Calculated properties

| Crystal | Space group | Case | experiment | Method | Remark | Result |
|---|---|---|---|---|---|---|
| SnCdAgLiSe₄ | I-4 | temperature: 300 | - | r2SCAN | - | highest principal lattice thermal conductivity (LTC) at 300 K from an r2SCAN phonon BTE calculation 1.52 W m⁻¹ K⁻¹; r2SCAN-BTE orientationally averaged lattice thermal conductivity at 300 K in the isotopically pure limit 1.52 W m⁻¹ K⁻¹; proportion of the scattering of heat-conducting phonons due to four-phonon processes at 300 K with the r²SCAN meta-GGA 29 %; thermal-conductivity-weighted median phonon mean free path at 300 K from r2SCAN BTE calculations 67.8 nm; lattice contribution to the thermal conductivity along a at 300 K (Boltzmann transport, r2SCAN functional) 1.52 W m⁻¹ K⁻¹; phonon thermal conductivity along b at 300 K from r²SCAN Boltzmann transport calculations 1.52 W m⁻¹ K⁻¹ |
| In₂MgCu₂S₅ | Cm | - | - | r2SCAN | - | highest principal lattice thermal conductivity (LTC) at 300 K from an r2SCAN phonon BTE calculation 6.24 W m⁻¹ K⁻¹ |
| γ-Mg₂GeO₄ | - | temperature: 300 | - | r2SCAN | - | highest principal lattice thermal conductivity (LTC) at 300 K from an r2SCAN phonon BTE calculation 34.52 W m⁻¹ K⁻¹; r2SCAN-BTE orientationally averaged lattice thermal conductivity at 300 K in the isotopically pure limit 36.04 W m⁻¹ K⁻¹; fractional four-phonon contribution to the inverse lifetime of heat-carrying phonons at 300 K from Boltzmann transport theory at the r2SCAN level 2.5 %; thermal-conductivity-weighted median phonon mean free path at 300 K from r2SCAN BTE calculations 120.1 nm; lattice contribution to the thermal conductivity along a at 300 K (Boltzmann transport, r2SCAN functional) 34.52 W m⁻¹ K⁻¹; phonon thermal conductivity along b at 300 K from r²SCAN Boltzmann transport calculations 34.52 W m⁻¹ K⁻¹ |
| Ba3Zr2O7 | I4/mmm | - | - | r2SCAN | - | highest principal lattice thermal conductivity (LTC) at 300 K from an r2SCAN phonon BTE calculation 3.71 W m⁻¹ K⁻¹ |
| AlScSe₃ | R3m | temperature: 300 | - | r²SCAN+rVV10 | - | highest principal lattice thermal conductivity (LTC) at 300 K from an r2SCAN phonon BTE calculation 17.08 W m⁻¹ K⁻¹; r2SCAN-BTE orientationally averaged lattice thermal conductivity at 300 K in the isotopically pure limit 12.80 W m⁻¹ K⁻¹; fractional four-phonon contribution to the inverse lifetime of heat-carrying phonons at 300 K from Boltzmann transport theory at the r2SCAN level 6.0 %; thermal-conductivity-weighted median phonon mean free path at 300 K from r2SCAN BTE calculations 64.0 nm; lattice contribution to the thermal conductivity along a at 300 K (Boltzmann transport, r2SCAN functional) 17.08 W m⁻¹ K⁻¹; phonon thermal conductivity along b at 300 K from r²SCAN Boltzmann transport calculations 17.08 W m⁻¹ K⁻¹ |
| AuZnCuSiTe₄ | I-4 | temperature: 300 | - | r²SCAN+rVV10 | - | highest principal lattice thermal conductivity (LTC) at 300 K from an r2SCAN phonon BTE calculation 1.14 W m⁻¹ K⁻¹; r2SCAN-BTE orientationally averaged lattice thermal conductivity at 300 K in the isotopically pure limit 1.06 W m⁻¹ K⁻¹; fractional four-phonon contribution to the inverse lifetime of heat-carrying phonons at 300 K from Boltzmann transport theory at the r2SCAN level 22.9 %; thermal-conductivity-weighted median phonon mean free path at 300 K from r2SCAN BTE calculations 18.4 nm; lattice contribution to the thermal conductivity along a at 300 K (Boltzmann transport, r2SCAN functional) 1.14 W m⁻¹ K⁻¹; phonon thermal conductivity along b at 300 K from r²SCAN Boltzmann transport calculations 1.14 W m⁻¹ K⁻¹ |
| Mg₅BaAs₄ | P-3m1 | - | - | r2SCAN | - | highest principal lattice thermal conductivity (LTC) at 300 K from an r2SCAN phonon BTE calculation 1.45 W m⁻¹ K⁻¹ |
| zinc-blende BeS | F-43m | - | - | r2SCAN | - | highest principal lattice thermal conductivity (LTC) at 300 K from an r2SCAN phonon BTE calculation 149.90 W m⁻¹ K⁻¹ |
| double perovskite Sr2AlTaO6 | Fm-3m | temperature: 300 | - | r2SCAN | - | highest principal lattice thermal conductivity (LTC) at 300 K from an r2SCAN phonon BTE calculation 9.07 W m⁻¹ K⁻¹; r2SCAN-BTE orientationally averaged lattice thermal conductivity at 300 K in the isotopically pure limit 9.09 W m⁻¹ K⁻¹; fractional four-phonon contribution to the inverse lifetime of heat-carrying phonons at 300 K from Boltzmann transport theory at the r2SCAN level 16.0 %; thermal-conductivity-weighted median phonon mean free path at 300 K from r2SCAN BTE calculations 6.9 nm; lattice contribution to the thermal conductivity along a at 300 K (Boltzmann transport, r2SCAN functional) 9.07 W m⁻¹ K⁻¹; phonon thermal conductivity along b at 300 K from r²SCAN Boltzmann transport calculations 9.07 W m⁻¹ K⁻¹ |
| HgAg₂SiTe₄ | I-4 | temperature: 300 | - | r2SCAN | - | highest principal lattice thermal conductivity (LTC) at 300 K from an r2SCAN phonon BTE calculation 0.50 W m⁻¹ K⁻¹; r2SCAN-BTE orientationally averaged lattice thermal conductivity at 300 K in the isotopically pure limit 0.50 W m⁻¹ K⁻¹; fractional four-phonon contribution to the inverse lifetime of heat-carrying phonons at 300 K from Boltzmann transport theory at the r2SCAN level 32.8 %; thermal-conductivity-weighted median phonon mean free path at 300 K from r2SCAN BTE calculations 26.7 nm; lattice contribution to the thermal conductivity along a at 300 K (Boltzmann transport, r2SCAN functional) 0.50 W m⁻¹ K⁻¹; phonon thermal conductivity along b at 300 K from r²SCAN Boltzmann transport calculations 0.50 W m⁻¹ K⁻¹ |
| Mg3Sb2 | P-3m1 | temperature: 300 | thermal conductivity = 1.55 W/(m K) (single crystal, in the basal plane, steady state below 300 K) | r2SCAN | - | highest principal lattice thermal conductivity (LTC) at 300 K from an r2SCAN phonon BTE calculation 1.49 W m⁻¹ K⁻¹; r2SCAN-BTE orientationally averaged lattice thermal conductivity at 300 K in the isotopically pure limit 1.41 W m⁻¹ K⁻¹; fractional four-phonon contribution to the inverse lifetime of heat-carrying phonons at 300 K from Boltzmann transport theory at the r2SCAN level 16.5 %; thermal-conductivity-weighted median phonon mean free path at 300 K from r2SCAN BTE calculations 7.1 nm; lattice contribution to the thermal conductivity along a at 300 K (Boltzmann transport, r2SCAN functional) 1.34 W m⁻¹ K⁻¹; phonon thermal conductivity along b at 300 K from r²SCAN Boltzmann transport calculations 1.34 W m⁻¹ K⁻¹ |
| Mo₂CF₂ | P-3m1 | temperature: 300 | - | r²SCAN+D4 | without scattering by spins | highest principal lattice thermal conductivity (LTC) at 300 K from an r2SCAN phonon BTE calculation 14.52 W m⁻¹ K⁻¹; r2SCAN-BTE orientationally averaged lattice thermal conductivity at 300 K in the isotopically pure limit 10.86 W m⁻¹ K⁻¹; lattice contribution to the thermal conductivity along a at 300 K (Boltzmann transport, r2SCAN functional) 14.52 W m⁻¹ K⁻¹; phonon thermal conductivity along b at 300 K from r²SCAN Boltzmann transport calculations 14.52 W m⁻¹ K⁻¹; lattice thermal conductivity along [001] at 300 K obtained by solving the BTE with r2SCAN force constants 2.90 W m⁻¹ K⁻¹ |